Simulation summary

crystal; symmetry; functional; bulk modulus [GPa]; measured
CaLa3Pt2; Pmc2_1, no. 26; r2SCAN meta-GGA; 51; -
Fe3SnGe2; P6/mmm; r2SCAN meta-GGA; 116; -
PbAs2O6; P-31m; r2SCAN meta-GGA; 130; -
PrFeCo4; P-6m2, no. 187; r2SCAN meta-GGA; 135; -
24R-SiC; R3m; r2SCAN meta-GGA; 228; SiC (zinc-blende (B3, 3C), F-43m): bulk modulus 221 GPa (powder, 300 K, in situ synchrotron XRD)
Zn2Sn2Sb3N; C2, no. 5; r2SCAN meta-GGA; 60; -
Al2Te2Se; Imm2, no. 44; r2SCAN+rVV10; 30; -
Zr6ZnSn; P-6m2, no. 187; r2SCAN meta-GGA; 102; -
TmAu3Al7; R-3c, no. 167; r2SCAN meta-GGA; 115; -
Mg2Ge3O8; P6_3mc, no. 186; r2SCAN meta-GGA; 163; -
Fe5Pd7; C2/m, no. 12; r2SCAN meta-GGA; 176; -
La2Mn2O3S2; I4/mmm; r2SCAN meta-GGA; 88; -
Ni2CrS4; Imma, no. 74; r2SCAN meta-GGA; 86; -
GdNi4Si; Cmmm, no. 65; r2SCAN meta-GGA; 166; -
D019 Fe3Sn; P63/mmc; r2SCAN meta-GGA; 116; -
HfFe3B2; P6/mmm, no. 191; r2SCAN meta-GGA; 234; -
TaNiTe2; Pmna; r2SCAN+rVV10; 46; -
ZnInSbSe; R3m; r2SCAN+rVV10; 50; -
Zr6CoBi2; P-62m; r2SCAN meta-GGA; 113; -
MgBe2Te3; Cc, no. 9; r2SCAN+rVV10; 52; -
Ti3AlB4; Pmmm, no. 47; r2SCAN meta-GGA; 201; -
KAlO2; Fd-3m; r2SCAN meta-GGA; 100; -
Mg2Si5N8; Cc, no. 9; r2SCAN+rVV10; 166; -
Sc4HfN4; I4/m, no. 87; r2SCAN meta-GGA; 179; -
CaGeF6; R-3, no. 148; r2SCAN meta-GGA; 12; -
Cd3Te2Se; Cc, no. 9; r2SCAN+rVV10; 46; -
MnSe2O5; C2/c, no. 15; r2SCAN+U; 44; -
La3Th3Si4; Amm2, no. 38; r2SCAN meta-GGA; 75; -
K2WO4; C2/m, no. 12; r2SCAN meta-GGA; 33; -
HAsO3; P21/c; r2SCAN+rVV10; 31; -
ZrTiAs; I4/mmm, no. 139; r2SCAN meta-GGA; 145; -
LiNi3AlO5; C2/m, no. 12; r2SCAN+U; 192; -